{"formula": "BaSi₂ (barium silicide)", "sg": "R3̄m", "experimental value": "BaSi2 (P-3m1): volume 25.20 Å³/atom (diffraction)", "xc": "LDA", "volume [Å³ per atom]": 25}
{"formula": "ordered Ga₀.₅Al₀.₅N", "sg": "Pmc2₁", "xc": "CHGNet 0.3.0 (machine-learned potential)", "volume [Å³ per atom]": 11}
{"formula": "Al₁₀ErFe₂", "sg": "Cmcm", "xc": "PBE", "volume [Å³ per atom]": 16}
{"formula": "ordered Hf₀.₅Zr₀.₅O₂", "sg": "P4̄m2", "case": "uniaxially strained by +1% along [110]", "xc": "SevenNet-0 (machine-learned potential)", "volume [Å³ per atom]": 12}